DFT results

compound & space group & case & functional & result & lab value \\
\hline
BaPt2O3 & Cmmm & - & HSE06 & calculated Eg 1.34 eV & - \\
cobalt manganese fluoride (CoMnF6) & No. 15 & - & r²SCAN+U & largest altermagnetic splitting between spin-up and spin-down bands 0.45 eV; average altermagnetic spin splitting 0.145 eV; stabilization energy of the best altermagnetic state over the best non-altermagnetic state 7.8 meV per magnetic atom & - \\
tantalum niobium carbide (TaNbC) & No. 156 & - & r²SCAN & calculated Eg 0.00 eV & - \\
cesium calcium fluoride (Cs2CaF4) & No. 139 & - & r²SCAN0 & calculated Eg 9.44 eV & - \\
beta-cristobalite silica & No. 227 & - & PBE & mean atomic volume 17.3 Å³ per atom & volume 15.04 Å³/atom (diffraction) \\
sodium lithium chromium oxide (NaLiCrO3) & No. 70 & - & r²SCAN+U & largest atomic magnetic moment 1.71 Bohr magnetons; volume magnetization μ0M 0.00 T; E(lowest non-FM order) − E(FM) -8 meV per magnetic atom & - \\
Gd2MnFe3 intermetallic & No. 166 & - & r²SCAN & largest atomic magnetic moment 7.61 Bohr magnetons; volume magnetization μ0M 0.63 T; unsigned degree of spin polarisation at EF 73 %; E(lowest non-FM order) − E(FM) -189 meV per magnetic atom & - \\
LiTaOF4 & No. 5 & - & r²SCAN+rVV10 & magnetization M 0.00 μB/atom & - \\
Ti5Al3 intermetallic & No. 139 & (112) facet & r²SCAN & specific surface energy 2.12 J m-2 & - \\
Fe7Co9 intermetallic & No. 221 & - & r²SCAN & magnetization M 2.35 μB/atom & - \\
cesium potassium yttrium fluoride (Cs2KYF6) & No. 225 & - & r²SCAN & density 4.01 g cm⁻³; energy above the lowest-energy combination of other phases -20 meV atom⁻¹; cohesive energy (E_coh) 4.76 eV/atom & - \\
BiCoAsO6 & No. 1 & - & r²SCAN+U & mean atomic volume 12.3 Å³ per atom & - \\
tellurium & No. 221 & - & PBE & magnetization M 0.00 μB/atom & - \\
CaCu3Si4O12 & Im-3 & - & r²SCAN & E_f -2.23 eV/atom & - \\
Fe4Al3CrO12 & R3 & - & r²SCAN+U & bulk modulus 231 GPa & - \\
cesium lutetium telluride (CsLuTe2) & No. 194 & - & r²SCAN & mean atomic volume 38.6 Å³ per atom & - \\